Computed values

Crystal & Symmetry & System & Theory & Remark & Result & expt. \\
\hline
AgGaSe$_2$O$_8$ & C2/m & -3% biaxial strain in the (001) plane & PBEsol & without LO-TO splitting & highest Γ-point phonon frequency 924 cm-1 & - \\
TiNbMoZn & P4mm & -2% uniaxial strain along [001] & HSE06 & - & calculated bandgap energy 0.00 eV & - \\
MgLaYAl & F-43m & - & r2SCAN & without LO-TO splitting & highest Γ-point phonon frequency 219 cm-1 & - \\
PtPdTe3S & P3m1 & - & rVV10 & - & bulk modulus B$_0$ 58 GPa & - \\
LaScNi2Al4 & Amm2 & - & PBEsol & without LO-TO splitting & highest Γ-point phonon frequency 375 cm-1 & - \\
Ti4Co3Cu & Pmmm & +3% shear strain between [100] and [010] & vdW-DF2 & - & magnetization M 0.23 μB per atom & - \\
ZrFeRhGa & F$\bar{4}$3m & at 9 GPa & r2SCAN & doubtful: the gap is so narrow that the bands may be crossed or inverted & calculated smallest direct gap 0.049 eV & - \\
Cs3KSe2 & P-4m2 & - & HSE06 & - & calculated bandgap energy 2.54 eV & - \\
IO$_2$F & Cc & - & PET-OMat-S+D3(BJ) (machine-learned potential) & - & mean atomic volume 16.2 Å³/atom & - \\
α-WCl$_6$ & - & - & PET-OMAD-S+D3(BJ) (machine-learned potential) & without LO-TO splitting & highest Γ-point phonon frequency 404 cm-1 & highest zone-centre phonon 409 cm⁻¹ (powder, 295 K, FT-Raman) \\
Li$_2$PbGeSe$_2$S$_2$ & Fmm2 & - & r2SCAN & - & lowest zone-center optical phonon frequency (negative if imaginary) -45.02 cm-1 & - \\
ordered Cd$_{0.5}$Hg$_{0.5}$Sb$_2$S$_4$ & C2/m & - & BEEF-vdW & - & enthalpy of formation -0.33 eV/atom & - \\